Simulation summary

Experiment gives C3H9ClSi (P21/m) a volume of 11.72 Å³/atom (157 K, diffraction).
Q: What does r²SCAN+D3(BJ) give for monoclinic C3H9ClSi (No. 11)?
A: The volume per atom is 10.8 A^3/atom.

Q: What does MACE-MPA-0 (machine-learned potential) give for CaSc2Zn6 (P6/mmm)?
A: The elastic constant C44 is 33.37 GPa, the Voigt-Reuss-Hill Poisson ratio ν_VRH is 0.241, the polycrystalline longitudinal sound velocity is 4.564 km s⁻¹, the transverse sound velocity v_t of the polycrystalline aggregate is 2.665 km s⁻¹ and the elastic-constant Debye temperature T_D is 331.4 K.

Q: What does PBE0 give for monoclinic Li2YScSe4 (No. 10)?
A: The calculated lowest direct bandgap is 2.812 eV.

Task: estimate the PBEsol result for Pb4CdS3Se2 (I4/mmm) (-1.2% uniaxial strain along [001]).
Answer: elastic strain energy 1.635 meV atom⁻¹ and uniaxial stress (+ tensile, − compressive) -1.653 GPa

Task: estimate the AM05 result for Cr3Ge (Pm-3n) (+0.5% uniaxial strain along [111]).
Answer: volume per atom 11.6 A^3/atom

Q: What does TM give for Li3PuO4 (I4/mmm) (remark: doubtful)?
A: The mean density of states in a window of roughly ±0.2 eV centred on E_F is 0.339 states/eV per atom and the spin polarisation in the vicinity of the Fermi level is 100 %.

Task: estimate the GW (G0W0 from PBEsol) result for Li6TaBiO8 (Fmm2) (-1% uniaxial strain along [010]).
Answer: calculated lowest direct bandgap 4.307 eV

Q: What does PET-OMat-S (machine-learned potential) give for Mn2FeAs (F-43m)?
A: The G_VRH is 73.12 GPa, the polycrystalline Young's modulus (Hill) is 193.9 GPa, the elastic constant C11 is 256.2 GPa, the elastic constant C12 is 150.7 GPa, the elastic constant C44 is 91.01 GPa and the Voigt-Reuss-Hill Poisson ratio ν_VRH is 0.326.